ZnCN2 [I-42d] was studied in DD-RSH-CAM with spin-orbit coupling, where its calculated band gap equals 6.3 eV. Experimentally, it has a band gap of 4.32 eV (indirect gap).
Within HSE, Ca3Al2P4 [C2/c] is found to have a calculated band gap of 1.9 eV.
ZrNF [P21/c, monoclinic] was studied in DD-r2SCANH with spin-orbit coupling, where its calculated band gap equals 3.8 eV.
Within HSE, α-MnMoO4 [C2/m, monoclinic] is found to have a calculated band gap of 3.8 eV.